Computed values

Task: estimate the HSE06 result for HgCr2O4 (Fd-3m).
Answer: computed E_g (direct) 3.12 eV and computed E_gap with SO coupling 2.42 eV

In the lab, BaCu2SnS4 (P3121) shows a band gap of 1.96 eV (powder, 295 K, diffuse reflectance). In the lab, BaCu2SnS4 (trigonal, P31) shows a density of 4.582 g/cm³ (calculated from X-ray cell).
Task: estimate the HSE06 result for BaCu2SnS4 (P3121).
Answer: computed E_g (direct) 1.79 eV, computed E_gap with SO coupling 1.76 eV, theoretical density 4.53 g/cm^3 and E_compound − E_competing phases -43 meV atom⁻¹

Task: estimate the HSE06 result for BiMgO3 (R3).
Answer: computed E_g (direct) 2.61 eV and computed E_gap with SO coupling 1.96 eV

Measurements on GeI2 (P-3m1) find a band gap of 2.59 eV (optical measurement).
Task: estimate the HSE06 result for GeI2 (R-3m).
Answer: computed E_g (direct) 2.64 eV and computed E_gap with SO coupling 2.45 eV

Task: estimate the HSE06 result for Hg3BeTe4 (P-43m).
Answer: computed E_g (direct) 0.85 eV and computed E_gap with SO coupling 0.56 eV

Task: estimate the HSE06 result for Sr3Ga3N5 (P-1).
Answer: computed E_g (direct) 2.56 eV and computed E_gap with SO coupling 2.56 eV

Task: estimate the HSE06 result for CaNH (I4mm).
Answer: computed E_g (direct) 3.48 eV

Task: estimate the HSE06 result for Ca3Al3NbSi2O14 (P321).
Answer: computed E_g (direct) 5.69 eV